Calculated properties

* HgZnSSe (P2221), (110) surface, 12.2 Å film: HSE06 γ_surf 0.22 J/m²
* MgZr2Au3, thin film exposing the (101) face, ~12 Å thick ({301} of the parent tetragonal lattice), outermost Au replaced by Hg: PBEsol work function Φ 3.89 eV
* ilmenite NiTiO3: r²SCAN0 (remark: not the ground state) computed largest gap near EF 5.242 eV, computed HOMO-LUMO gap 5.242 eV, maximum local spin moment 1.773 μ_B [measured: ordered moment 2.25 μB (for Ni)]
* SrPtGa (P-6m2, No. 187), Hg on the Ga site, site fraction 1/8: r²SCAN cell parameter a 4.386 Å, cell parameter along the c axis 4.384 Å, average distance from the impurity site to the 3 nearest atoms 2.743 Å, relative change in volume per atom 0.286 %